Computed values

Within HSE06, Y₃Ga₅O₁₂ (space group #230) is found to have a cell volume per atom of 12 Å^3/atom. In experiments on it, the volume is 11.55 Å³/atom (diffraction).

CeTh₃O₈ (space group #12) was studied in r2SCAN, where its total magnetic moment per atom equals 0.0 Bohr magnetons per atom.

the (310) La₃BSb surface (space group #221) was studied in r2SCAN, where its surface energy γ equals 0.8 J/m2.

Within r2SCAN+U, Y₇Cu₁₆WO₃₂ (space group #1) is found to have a cell volume per atom of 11 Å^3/atom.

Within HSE06, Sr₂Bi₂O₅ (space group #62) is found to have a total magnetic moment per atom of 0.0 Bohr magnetons per atom.

Within r2SCAN, TcN (space group #221) is found to have a computed electronic band gap of 0.0 eV.

Within r2SCAN, Ac₂NiPdIn (space group #38) is found to have a formation enthalpy of -0.6 eV/atom.

Al₂₃VTe₁₄S₂₂ (space group #1) was studied in r2SCAN+rVV10, where its computed electronic band gap equals 1.0 eV.

Within r2SCAN+rVV10, the (201) Ca₂SnS₄ surface (space group #65) is found to have a valence band maximum below the vacuum level of 5.5 eV.

Within HSE06, SrLaAlTiO6 (space group F-43m) is found to have a computed direct gap E_g^dir of 4.46 eV and a computed E_g (with SOC) of 4.44 eV.

Within r2SCAN, Mg₃AsN (space group #167) is found to have a formation enthalpy of -0.9 eV/atom.

Ba₃PtZrSe₂S₄ (space group #9) was studied in r2SCAN, where its computed electronic band gap equals 1.8 eV.